Computed values

Q: What does r2SCAN+D3(BJ) give for Pt₃TeSSe₄ (P3m1, #156) ((0001) biaxial strain, ε = -1%) (remark: without LO-TO splitting)?
A: The maximum zone-center phonon frequency (no LO-TO splitting) is 301 cm⁻¹.

Q: What does DFT-PBEsol give for Mo₂Nb₂CN₃ (Pm, #6) (remark: without LO-TO splitting)?
A: The maximum zone-center phonon frequency (no LO-TO splitting) is 682 cm⁻¹.

In the lab, K2TeS3 (P21/c) shows a highest zone-centre phonon of 371 cm⁻¹ (far-infrared spectroscopy).
Q: What does DFT-r2SCAN give for K2TeS3 (Cc) (remark: without LO-TO splitting)?
A: The maximum zone-center phonon frequency (no LO-TO splitting) is 365 cm⁻¹.

Q: What does DFT-r2SCAN give for Mg4Al (Immm) (remark: without LO-TO splitting)?
A: The maximum zone-center phonon frequency (no LO-TO splitting) is 257 cm⁻¹.